Simulation summary

Calculations on chalcopyrite ZnSnAs2 (I-42d) with GW (G0W0@HSE06) yield a calculated direct gap E_g,dir of 0.775 eV. As measured, ZnSnAs2 (I-42d) has a band gap of 0.7 eV (polycrystal, thermal gap from Arrhenius slope of high-temperature conductivity).
Calculations on Mg3TaN3 (Cmcm) ((100)-plane biaxial strain: +1%) with MACE-MPA-0 (machine-learned potential) yield a volume per atom of 13.2 A^3/atom.
Calculations on In6N2P3As (P3m1) with r2SCAN+SOC yield a volume per atom of 22.6 A^3/atom.
With DFT (PBEsol), we obtain for Cu4Zn2Si2Se5S3 (P1) a volume per atom of 19.5 A^3/atom.